We ran r²SCAN+rVV10 on chalcopyrite CuInS2 (space group I-42d) and found that its volume is 20.9 Å³ per atom. In the lab, it shows a volume of 21.22 Å³/atom (diffraction). We ran r²SCAN+U on manganese dioxide (MnO2) (space group #227) and found that its shear modulus is 75 GPa and its Young's modulus is 185 GPa. When CaLu2MgO5 (space group #63) is calculated with PBE, the volume is 12.9 Å³ per atom. We ran r²SCAN+rVV10 on Rb3Cu3Bi2 (space group R-3m) and found that its formation energy is -0.13 eV per atom. When Sc2Hf2CuP4 (space group #187) is calculated with r2SCAN, the density is 6.78 g/cm³, the energy above competing phases is 25 meV/atom, the cohesive energy is 5.61 eV/atom and the states at Fermi level is 0.29 per eV per atom. When PbNi(SeO3)2 (space group #36) is calculated with r²SCAN+U, the formation energy is -1.15 eV per atom. We ran r2SCAN on CaIr2Be2 (space group #139) and found that its volume is 15.9 Å³ per atom. When Mn3Fe3Al2C (space group #160) is calculated with r2SCAN, the density is 6.19 g/cm³, the energy above competing phases is 65 meV/atom, the cohesive energy is 4.39 eV/atom and the states at Fermi level is 0.43 per eV per atom. When CuSeCN (space group P63mc) is calculated with r2SCAN, the formation energy is 0.26 eV per atom. When BaMg2Si2O7 (space group #15) is calculated with HSE06, the volume is 13.3 Å³ per atom. In the lab, it shows a volume of 13.19 Å³/atom (diffraction). We ran r2SCAN on Yb2InSi2 (space group P4/mbm) and found that its density is 7.97 g/cm³, its cohesive energy is 3.80 eV/atom and its states at Fermi level is 0.85 per eV per atom. We ran r²SCAN+U+rVV10 on potassium nonachlorodimolybdate(III) (K3Mo2Cl9) (space group #176) and found that its density is 2.81 g/cm³ and its energy above competing phases is 16 meV/atom. When thorium monosulfide (ThS) (space group #225) is calculated with PBE, the net magnetic moment is 0.00 μB per atom. We ran r²SCAN+rVV10 on KBaMgF5 (space group #129) and found that its net magnetic moment is 0.00 μB per atom. We ran HSE06 on Ba3La2Al2O7(O2)2 (space group #107) and found that its computed least direct gap is 1.40 eV. We ran r²SCAN+D4 on hexagonal gallium telluride (space group #194) and found that its density is 5.34 g/cm³ and its energy above competing phases is -85 meV/atom. As measured, GaTe (monoclinic, C2/m) has a density of 5.44 g/cm³.